1. FeSi-type RhSn: DFT-r2SCAN formation energy -0.46 eV/atom
2. hexagonal SrIn12O19 (No. 194): r²SCAN+rVV10 formation energy -1.92 eV/atom
3. rhombohedral ZnIn2SnO6 (No. 146): DFT-r2SCAN formation energy -1.77 eV/atom
4. orthorhombic La3Ni3Zn (No. 63): DFT-r2SCAN formation energy -0.30 eV/atom
5. rhombohedral Mg3Ga2S6 (No. 146): r²SCAN+rVV10 formation energy -1.24 eV/atom
6. orthorhombic EuTm2O4 (No. 62): DFT-r2SCAN formation energy -3.73 eV/atom
7. cubic GdPd3 (No. 221): DFT-r2SCAN formation energy -0.85 eV/atom [lab value: formation enthalpy -319 kJ/mol (powder, direct synthesis calorimetry)]
8. MnCrF5 (C2/c): r²SCAN+U formation energy -2.99 eV/atom
9. orthorhombic Ti5Nb2O14 (No. 65): HSEsol formation energy -3.11 eV/atom
10. LiTbSb2 (P4/nmm): DFT-r2SCAN formation energy -0.95 eV/atom
11. tetragonal CaBe2N2 (No. 140): r²SCAN+rVV10 formation energy -1.32 eV/atom
12. orthorhombic Hf3GaN (No. 63): r²SCAN+rVV10 formation energy -1.17 eV/atom
13. chalcopyrite MgSnAs2 (No. 122): DFT-r2SCAN formation energy -0.42 eV/atom
14. Ba6ZrO8 (I4/mmm): DFT-r2SCAN formation energy -3.02 eV/atom
15. trigonal SrLaTe2 (No. 164): r²SCAN+rVV10 formation energy -1.93 eV/atom
16. LaVN3 (P21/c): DFT-r2SCAN formation energy -1.20 eV/atom